DFT results

With HSE06, we obtain for CdCu2GeS3Te [No. 8] a calculated smallest direct gap of 1.21 eV and a bandgap calculated with spin–orbit coupling (SOC) of 1.16 eV.
Calculations on α-O7V2Zn2 [No. 15] with HSE06 yield a calculated smallest direct gap of 4.16 eV.
With HSE06, we obtain for AlGa2InO6 [No. 11] a calculated smallest direct gap of 3.99 eV.
Calculations on O13Ti8 [No. 148] with HSE06 yield a calculated smallest direct gap of 0.64 eV.
With HSE06, we obtain for double perovskite GeLa2MgO6 a calculated smallest direct gap of 6.24 eV, a bandgap calculated with spin–orbit coupling (SOC) of 6.10 eV, a mass density of 6.69 g cm⁻³ and an energy relative to the most stable decomposition products of 3 meV per atom.
Calculations on NaO6RuSr3 [No. 167] with HSE06 yield a calculated smallest direct gap of 2.93 eV.
With HSE06, we obtain for AlBiCdTe [No. 160] a calculated smallest direct gap of 0.65 eV.
Calculations on R-Nb2O5 [C2/m] with HSE06 yield a calculated smallest direct gap of 4.44 eV and a bandgap calculated with spin–orbit coupling (SOC) of 3.72 eV. Experiment gives Nb2O5 (amorphous) a band gap of 3.4 eV. Experiment gives Nb2O5 (orthorhombic T-phase, Pbam) a band gap of 3.42 eV (powder, UV-vis spectroscopy).
With HSE06, we obtain for CdInSbTe [No. 160] a calculated smallest direct gap of 0.73 eV and a bandgap calculated with spin–orbit coupling (SOC) of 0.46 eV.
With HSE06, we obtain for H5LaSr [No. 109] a calculated smallest direct gap of 2.02 eV and a bandgap calculated with spin–orbit coupling (SOC) of 2.02 eV.
With HSE06, we obtain for MnO6Sb2 [No. 150] a calculated smallest direct gap of 2.28 eV, a mass density of 6.16 g cm⁻³ and an energy relative to the most stable decomposition products of -32 meV per atom. Measurements on MnO6Sb2 (P321) find a band gap of 1.78 eV (nanostructure, photoacoustic spectroscopy).
Calculations on InNaSe2 [No. 166] with r2SCANh yield a calculated smallest direct gap of 2.29 eV, a bandgap calculated with spin–orbit coupling (SOC) of 1.98 eV, a mass density of 5.12 g cm⁻³ and an energy relative to the most stable decomposition products of -42 meV per atom.
With HSE06, we obtain for O7Rb2Sn3 [No. 62] a calculated smallest direct gap of 3.41 eV and a bandgap calculated with spin–orbit coupling (SOC) of 3.41 eV.
With HSE06, we obtain for O13P4Pb3 [No. 2] a calculated smallest direct gap of 5.49 eV, a bandgap calculated with spin–orbit coupling (SOC) of 4.99 eV, a mass density of 5.56 g cm⁻³ and an energy relative to the most stable decomposition products of 3 meV per atom.
Calculations on Al2As2CaO7 [No. 167] with HSE06 yield a calculated smallest direct gap of 5.71 eV and a bandgap calculated with spin–orbit coupling (SOC) of 5.57 eV.
With HSE06, we obtain for Cr2O4Si [No. 70] a calculated smallest direct gap of 3.98 eV, a mass density of 4.18 g cm⁻³ and an energy relative to the most stable decomposition products of 49 meV per atom.